Calculated properties

Compound  Symmetry  Case  Theory  Remark  Result  measured
Pt6PdAl  No. 123  neutral Pt-on-Al antisite defect, simulation box of 32 atoms  MS-B86bl  -  density of states within about 0.4 eV of the Fermi energy 0.994 states/eV per atom  -
ZrSn3S7Se  No. 6  free-standing 2D crystal, 2L  rVV10  -  electron affinity 6.03 eV  -
FeAsO4  No. 31  Pb incorporated on the Fe sublattice, 1 of 4 replaced  WC  not the ground state  total spin moment per cell 14 μ_B; largest atomic spin magnetic moment 3.760 μ_B  -
LaSc2Al3  P4/mmm  (110) surface, 7.3 Å film  mBEEF  -  calculated Eg 0.00 eV  -
TiCo  No. 62  -  HSE06  doubtful: it includes the strain energy of another functional's geometry  formation enthalpy -0.06 eV atom⁻¹  TiCo (Pm-3m): formation enthalpy = -82.6 kJ/mol (298 K, direct synthesis calorimetry)
VCr  No. 227  (111) facet, t_film = 13.3 Å  r2SCAN+rVV10  -  density of states within about 0.2 eV of the Fermi energy 0.864 states/eV per atom  -
InBP2  No. 156  -  PBEsol  -  elastic tensor component C33 261.0 GPa; elastic tensor component C44 33.69 GPa; νH 0.315; Vickers hardness HV from an empirical formula 5.592 GPa; polycrystalline longitudinal sound velocity 5.584 km/s; speed of sound (shear waves, polycrystal) 2.902 km/s  -
SrBi2O6  No. 193  neutral Li interstitial defect, 36-atom host supercell, chemical potentials taken from the elemental phases  r2SCAN  -  E_f -2.55 eV  -